First-principles data

We ran SevenNet-l3i5 (machine-learned potential) on Ca₂Ni₃ (No. 164) (remark: without LO-TO splitting) and found that its top zone-centre optical mode is 262 cm⁻¹.
When InGaAlAs₃ (No. 156) is calculated with DFT (r2SCAN) (remark: without LO-TO splitting), the top zone-centre optical mode is 361 cm⁻¹.
We ran DFT (PBEsol) on HfAu2 (I4/mmm) (at 9 GPa) (remark: without LO-TO splitting) and found that its top zone-centre optical mode is 164 cm⁻¹.
We ran DFT (PBEsol) on ScTi₂N₃ (No. 164) (remark: without LO-TO splitting) and found that its top zone-centre optical mode is 582 cm⁻¹.
When NbRhNi₂ (No. 123) is calculated with DFT (PBEsol) (remark: without LO-TO splitting), the top zone-centre optical mode is 249 cm⁻¹.
When Ca2LuRuO6 (C2/m) is calculated with SevenNet-0 (machine-learned potential) (remark: without LO-TO splitting), the top zone-centre optical mode is 709 cm⁻¹.
We ran DFT (PBEsol) on RbCdInCl₆ (No. 149) (remark: without LO-TO splitting) and found that its top zone-centre optical mode is 263 cm⁻¹.
We ran MACE-MPA-0 (machine-learned potential) on WV2CrN4 (Cmmm) (remark: without LO-TO splitting) and found that its top zone-centre optical mode is 560 cm⁻¹.
We ran DFT (PBEsol) on Sc₄InGaN₂ (No. 187) (remark: without LO-TO splitting) and found that its top zone-centre optical mode is 469 cm⁻¹.
We ran DFT (PBEsol) on Co₂AuSn (No. 123) (biaxially strained by +2% in the (100) plane) (remark: without LO-TO splitting) and found that its top zone-centre optical mode is 228 cm⁻¹.
We ran MACE-MPA-0 (machine-learned potential) on Ru3RhCo6 (P3m1) (remark: without LO-TO splitting) and found that its top zone-centre optical mode is 256 cm⁻¹.
When HgCd4Se5 (I-4) is calculated with DFT (PBEsol) (remark: without LO-TO splitting), the top zone-centre optical mode is 191 cm⁻¹.
When Rb3CrO8 (I-42m) is measured, the highest zone-centre phonon is 916 cm⁻¹ (powder, room-temperature Raman). When Rb₃CrO₈ (No. 121) is calculated with SevenNet-0+D3(BJ) (machine-learned potential) (remark: without LO-TO splitting), the top zone-centre optical mode is 894 cm⁻¹.
Experimentally, UCaO4 (R-3m) has a highest zone-centre phonon of 696 cm⁻¹ (Raman spectroscopy). When rhombohedral UCaO₄ is calculated with DFT (PBEsol) (remark: without LO-TO splitting), the top zone-centre optical mode is 684 cm⁻¹.
When Zn4Sn2SeTe5 (P3m1) is calculated with MACE-MPA-0 (machine-learned potential) (remark: without LO-TO splitting), the top zone-centre optical mode is 134 cm⁻¹.
When Rh4Zn3P (I4/mmm) is calculated with DFT (PBEsol) (remark: without LO-TO splitting), the top zone-centre optical mode is 284 cm⁻¹.
When Sr₂CoIn₂O₆ (No. 12) is calculated with PET-OMat-S (machine-learned potential) (remark: without LO-TO splitting), the top zone-centre optical mode is 615 cm⁻¹.
We ran DFT (PBEsol) on CoAgAl₆ (No. 148) (remark: without LO-TO splitting) and found that its top zone-centre optical mode is 398 cm⁻¹.
We ran AM05 on BaSrAgAs (No. 216) (remark: without LO-TO splitting) and found that its top zone-centre optical mode is 112 cm⁻¹.
We ran SevenNet-l3i5 (machine-learned potential) on In₆AlAs₆Sb (No. 160) (remark: without LO-TO splitting) and found that its top zone-centre optical mode is 279 cm⁻¹.
When Cu2InSn (Amm2) is calculated with DFT (PBEsol) (remark: without LO-TO splitting), the top zone-centre optical mode is 203 cm⁻¹.
When Rb₂PbGe₂Te₄ (No. 12) is calculated with SevenNet-0 (machine-learned potential) (remark: without LO-TO splitting), the top zone-centre optical mode is 131 cm⁻¹.
We ran DFT (PBEsol) on GaAl₅As₆ (No. 25) (biaxially strained by +2.4% in the (001) plane, cell otherwise fixed) (remark: without LO-TO splitting) and found that its top zone-centre optical mode is 357 cm⁻¹.
We ran DFT (PBEsol) on Rh6Zn3Al2Ga (Cmmm) (remark: without LO-TO splitting) and found that its top zone-centre optical mode is 336 cm⁻¹.